First-principles data

formula; symmetry; system; method; result; lab value
SrAl₂O₄; P2₁, monoclinic; -; optB86b-vdW; formation enthalpy -3.23 eV per atom; formation enthalpy -554.98 kcal/mol, or -3.438 eV/atom (298 K)
stibnite Sb₂S₃; -; -; HSEsol; ΘD 218 K; Debye temperature 310 K (orthorhombic)
Ti₂Ga; P6₃/mmc, hexagonal; -; AM05; formation enthalpy -0.44 eV per atom; formation enthalpy -117 kJ/mol, or -0.404 eV per atom (give or take 0.015, by high-temperature direct synthesis calorimetry)
NbI₅; P1̄, triclinic; -; vdW-DF2; "cell length a 7.330 angstrom; lattice parameter b 7.941 angstrom; length of lattice vector c 10.817 angstrom; α 108.69 degrees; interaxial angle β 91.07 degrees; interaxial angle gamma 116.23 degrees"; a = 7.591, b = 10.322, c = 6.977 Å (X-ray diffraction, on the paper's own axes)
NbS₂Cl₂; C2/m, monoclinic; r2SCAN+rVV10 optimized structure; G₀W₀@r2SCAN, plus r2SCAN's shift by spin-orbit coupling; calculated bandgap energy 2.85 eV; band gap 1.89 eV (single crystal, 298 K, indirect, optical absorption)
Ce₆Si₄S₁₇; P1̄, triclinic; -; revPBE+D3; "cell length a 8.810 angstrom; lattice parameter b 9.855 angstrom; length of lattice vector c 14.077 angstrom; α 82.01 degrees; interaxial angle β 87.13 degrees; interaxial angle gamma 89.79 degrees"; -
Hg₃AsS₄Cl; P6₃mc, hexagonal; -; DFT-PBE; cell volume per atom 27.5 Å³/atom; -
perovskite KCoF₃; -; -; vdW-DF-cx; cell length a 4.056 angstrom; a = 4.069 Å (cubic perovskite, single crystal, 293 K, X-ray diffraction)